{"compound": "KTaN2", "space_group": "P4/nmm, #129", "method": "HSE06", "theoretical least direct gap [eV]": 1.07, "lab value": "KTaN2 (Pbca): band gap 2.5 eV (powder, diffuse reflectance)"}
{"compound": "Ca(SCN)2", "space_group": "P-421m, #113", "method": "HSE06", "theoretical least direct gap [eV]": 4.39}
{"compound": "CrTeI", "space_group": "I41md", "method": "HSE06", "theoretical least direct gap [eV]": 1.39}
{"compound": "beta-GaSe", "space_group": "P63/mmc, #194", "method": "HSE06", "theoretical least direct gap [eV]": 1.83, "lab value": "smallest direct gap 1.97 eV (powder, diffuse reflectance)"}
{"compound": "ilmenite-type MnSnO3", "space_group": "R-3, #148", "method": "r2SCAN+U", "theoretical least direct gap [eV]": 1.62, "theoretical band gap with spin-orbit coupling [eV]": 1.55}
{"compound": "Bi2O2S", "space_group": "Cmce", "method": "HSE06", "theoretical least direct gap [eV]": 1.92}
{"compound": "Hg3SnF6", "space_group": "C2/m, #12", "method": "HSE06", "theoretical least direct gap [eV]": 3.13}
{"compound": "KScMo2O8", "space_group": "P-3m1, #164", "method": "r2SCAN", "theoretical least direct gap [eV]": 4.11}
{"compound": "K3AgGe4", "space_group": "Pmmn", "method": "HSE06", "theoretical least direct gap [eV]": 1.72}
{"compound": "AgCrTe2", "space_group": "R3m", "method": "HSE06", "theoretical least direct gap [eV]": 1.16}
{"compound": "GaPO4", "space_group": "P21/c, #14", "method": "r2SCAN", "theoretical least direct gap [eV]": 5.18, "lab value": "GaPO4 (P3121): band gap 7.1 eV"}
{"compound": "SrPbO3", "space_group": "R3c, #161", "method": "HSE06", "theoretical least direct gap [eV]": 1.28, "theoretical band gap with spin-orbit coupling [eV]": 1.26, "lab value": "SrPbO3 (Pnma): band gap 1.76 eV (optical)"}